Computed values

HgSO4 (space group Pmn21, orthorhombic) by HSE06 -> computed least direct gap 3.72 eV
Os2Ta2Ti (space group R-3m, rhombohedral) by PBE -> volume 16 Å³ per atom
SnBa2Te4 (space group I-42m, tetragonal) by r2SCAN -> net moment 0.0 μB per atom
Na8Fe3S8 (space group C2) by HSE06 -> band gap by HSE06 2.49 eV
AlBe4Ni (space group F-43m, cubic) by r2SCAN -> shear modulus 152 GPa, Young's modulus 340 GPa
spinel Ni2GeO4 by r2SCAN -> density 6.07 g/cm³, cohesive energy 5.01 eV/atom
ordered K1.25Na0.75S (space group I-42m, tetragonal) by r2SCAN -> net moment 0.0 μB per atom
Si2CS2 (space group I-4m2, tetragonal) by HSEsol -> volume 17 Å³ per atom
RbVF6 (space group R-3), no spin by r2SCAN -> energy of formation -3.1 eV per atom
KInTe2 (space group I4/mcm) by r²SCANh -> volume 35 Å³ per atom [lab value: volume = 33.53 Å³/atom (diffraction)]
GaMnY (space group Amm2, orthorhombic) by r2SCAN -> volume 20 Å³ per atom
Sn3Zn3As2P4 (space group Cm, monoclinic) by r2SCAN -> energy of formation -0.2 eV per atom